Volume: theory against experiment

CdSeO3·H2O (Pnma): lab: 12.27 Å³/atom (293 K, diffraction) | calculated: r²SCAN+rVV10 11.82 Å³/atom
Pt2Sn3 (P63/mmc): lab: 21.08 Å³/atom (diffraction) | calculated: SevenNet-0 (machine-learned potential) 22.39 Å³/atom; PET-OMAD-S (machine-learned potential) 21.3 Å³/atom; PBEsol 21.35 Å³/atom; r2SCAN 21.6 Å³/atom; PBE 22.33 Å³/atom
NH4HPO3F (P-1): lab: 9.12 Å³/atom (diffraction) | calculated: r²SCAN+rVV10 8.61 Å³/atom
C2H8N4O3 (P21/c): lab: 8.65 Å³/atom (293 K, diffraction) | calculated: r²SCAN+D3(BJ) 8.334 Å³/atom; PET-OMat-S+D3(BJ) (machine-learned potential) 8.468 Å³/atom; r²SCAN+D4 8.362 Å³/atom; HSE06+D3(BJ) 8.414 Å³/atom; rVV10 8.497 Å³/atom
C2H7BF4N4O (P21/c): lab: 9.11 Å³/atom (120 K, diffraction) | calculated: r²SCAN+rVV10 8.66 Å³/atom
CeRh3 (Pm-3m): lab: 16.28 Å³/atom (diffraction) | calculated: PBEsol 15.98 Å³/atom; HSE06 16.07 Å³/atom; LDA 15.63 Å³/atom; PBE0 16.09 Å³/atom; OFR2 16.12 Å³/atom
Zr5AlSn3 (P63/mcm): lab: 21.16 Å³/atom (diffraction) | calculated: PBE 21.67 Å³/atom; PET-MAD-S 1.6 (machine-learned potential) 21.53 Å³/atom; r2SCAN 21.53 Å³/atom; PBEsol 20.82 Å³/atom; LDA 20.38 Å³/atom
chiolite Na5Al3F14: lab: 11.63 Å³/atom (diffraction) | calculated: PBEsol 11.68 Å³/atom; PBE0 11.78 Å³/atom; LDA 10.82 Å³/atom; r2SCAN 11.4 Å³/atom; PBE 12.23 Å³/atom
CePdIn (P-62m): lab: 22.95 Å³/atom (293 K, diffraction) | calculated: r2SCAN 23.41 Å³/atom; PBE 23.27 Å³/atom
spinel AlV2O4 (Fd-3m): lab: 9.82 Å³/atom (diffraction) | calculated: PBE 9.873 Å³/atom; LDA 9.281 Å³/atom; r2SCAN 10.01 Å³/atom; MACE-MPA-0 (machine-learned potential) 10.66 Å³/atom; SevenNet-l3i5 (machine-learned potential) 10.6 Å³/atom
calcite-type AlBO3 (R-3c): lab: 7.91 Å³/atom (diffraction) | calculated: PBE 8.16 Å³/atom; HSE06 7.89 Å³/atom; PBE0 7.89 Å³/atom; MACE-MPA-0 (machine-learned potential) 8.25 Å³/atom; HSE06+D3 7.76 Å³/atom
CsPbF3 (R3c): lab: 21.84 Å³/atom (diffraction) | calculated: PBE0 22.76 Å³/atom; r2SCAN 22.08 Å³/atom; PBEsol 21.73 Å³/atom; LDA 20.27 Å³/atom; PBE 23.29 Å³/atom
C7H3N4I (P21): lab: 13.22 Å³/atom (100 K, diffraction) | calculated: rVV10 12.93 Å³/atom; r²SCAN+D3(BJ) 13.08 Å³/atom; PET-OMAD-S+D3(BJ) (machine-learned potential) 12.19 Å³/atom; r²SCAN+rVV10 12.88 Å³/atom
Rb2Zn3(P2O7)2 (P21): lab: 14.93 Å³/atom (diffraction) | calculated: r2SCAN 14.99 Å³/atom
CsPb(CO3)F (P-6m2): lab: 18.35 Å³/atom (293 K, diffraction) | calculated: LDA 16.71 Å³/atom; WC 17.64 Å³/atom; vdW-DF2 19.37 Å³/atom; PBEsol 17.74 Å³/atom; HSE06 18.33 Å³/atom
C6H12O6Re2S2 (P-1): lab: 11.32 Å³/atom (173 K, diffraction) | calculated: r²SCAN+rVV10 10.9 Å³/atom; LDA 10.24 Å³/atom; rVV10 10.95 Å³/atom; vdW-DF-cx 11.14 Å³/atom